Calculated properties

## Hg2Ta2O7 [Imma]
HSE06 hybrid DFT results
magnetic moment: 0.00 Bohr magnetons per atom

## Lu2 Mg7 [R3m, no. 160], H(i) center
r2SCAN meta-GGA results
M_tot(host cell + one H atom) − M_tot(host cell): 0.00 Bohr magnetons

## ZrTi3O8 [C222]
the study of doping limits (r2SCAN, against HSE06's band edges) results
p-type Fermi level limit above Ev: 1.89 eV
CBM energy minus n-type Fermi-level pinning energy: -0.56 eV

## GdNiO3 [Pnma]
r2SCAN meta-GGA results
modulus of rigidity: 84 GPa
modulus of elasticity in tension: 220 GPa

## LaTaO4 [P2/c]
r2SCAN meta-GGA results
modulus of rigidity: 63 GPa
modulus of elasticity in tension: 165 GPa

## Be2 Pd3 Pr1 [P6/mmm, no. 191]
r2SCAN meta-GGA results
remark: 4f moments left out
magnetic moment: 0.00 Bohr magnetons per atom

## Cd6 Ir1 La4 Sn6 [Im-3m, no. 229]
r2SCAN meta-GGA results
magnetic moment: 0.00 Bohr magnetons per atom

## ordered K0.5Na2.5Si2B6 [P3m1, no. 156]
r2SCAN+rVV10 results
volume per atom: 14.1 Å³/atom

## RbTi2O4 [P-1]
r2SCAN meta-GGA results
modulus of rigidity: 35 GPa
modulus of elasticity in tension: 93 GPa

## Mo2 O8 Th1 [P21/c, no. 14]
r2SCAN meta-GGA results
volume per atom: 16.9 Å³/atom
lab value: Mo2 O8 Th1 (Pbca): volume = 16.53 Å³/atom (diffraction)

## Fe1 Mg3 O4 [Pm-3m, no. 221]
HSE06 hybrid DFT results
volume per atom: 9.5 Å³/atom

## Ga1 In2 N3 [P61, no. 169]
r2SCAN meta-GGA results
modulus of rigidity: 71 GPa
modulus of elasticity in tension: 184 GPa

## La4As2Se3 [Immm]
r2SCAN meta-GGA results
magnetic moment: 0.00 Bohr magnetons per atom

## 1T-FeTe2 [P-3m1]
r2SCAN+rVV10 results
volume per atom: 24.7 Å³/atom
lab value: FeTe2 (Pnnm): volume = 21.44 Å³/atom (diffraction)

## Er3 Ge2 Ru2 Si1 [Cmcm, no. 63]
r2SCAN meta-GGA results
modulus of rigidity: 65 GPa
modulus of elasticity in tension: 165 GPa

## Ca1 Cd1 O4 [P21/c, no. 14]
r2SCAN meta-GGA results
ΔHf: -1.39 eV/atom

## Fe1 Pt2 V1 [P4/mmm, no. 123]
r2SCAN meta-GGA results
volume per atom: 13.9 Å³/atom

## CuNi9O10 [P-1]
r2SCAN+U results
K0: 209 GPa

## Mn1 O8 Sn3 [P2/c, no. 13]
r2SCAN+rVV10 results
weight fraction released as O2 in the first step: 1.8 %

## Sc2Os [Pnma], interstitial He
r2SCAN meta-GGA results
single-atom helium binding energy in the host: -2.19 eV
change in cell volume induced by one extra helium atom: 6.4 Å3
M_tot(host cell + one He atom) − M_tot(host cell): 0.00 Bohr magnetons

## ordered CaGa1.875Al0.125O4 [Pm, no. 6]
r2SCAN meta-GGA results
magnetic moment: 0.00 Bohr magnetons per atom

## B5 Ca10 N15 Na1 Sr4 [P4/m, no. 83]
r2SCAN meta-GGA results
K0: 79 GPa

## As2 O7 Zn2 [C2/c, no. 15]
G0W0 from r2SCAN results
smallest direct quasiparticle gap from G0W0 on top of r2SCAN: 5.09 eV
r2SCAN-based G0W0 direct–fundamental gap difference: 0.00 eV

## Ag1 Al1 Be1 Te4 Zn1 [P222, no. 16]
r2SCAN+rVV10 results
K0: 54 GPa